Simulation summary

| crystal | symmetry | system | functional | computed band gap [eV] | lab value |
|---|---|---|---|---|---|
| MoTa₂NbC₄ | P4/mmm, no. 123 | - | r2SCAN+rVV10 | 0.00 | - |
| beta-CuAlO₂ | - | - | r²SCAN | 0.80 | - |
| WO₂Cl₂ | Pmc2₁, no. 26 | - | M08-SO | 5.98 | WO2Cl2 (Cc): band gap 2.8 eV (UV-vis diffuse reflectance) |
| trigonal AgC2N3 | P3121 | +3% uniaxial strain along [1-100] | HSE06 | 4.54 | - |
| CuAlTe2 | Pm | at 1.5 GPa | LDA | 0.52 | CuAlTe2 (I-42d) at ambient pressure: band gap 2.06 eV |
| Fe3CoPt2 | P4/mmm | - | rVV10 | 0.00 | - |
| TiCo₄Pt | F4̄3m, no. 216 | - | GGA-PBEsol | 0.00 | - |
| γ′-Co₄N | - | - | LDA | 0.00 | - |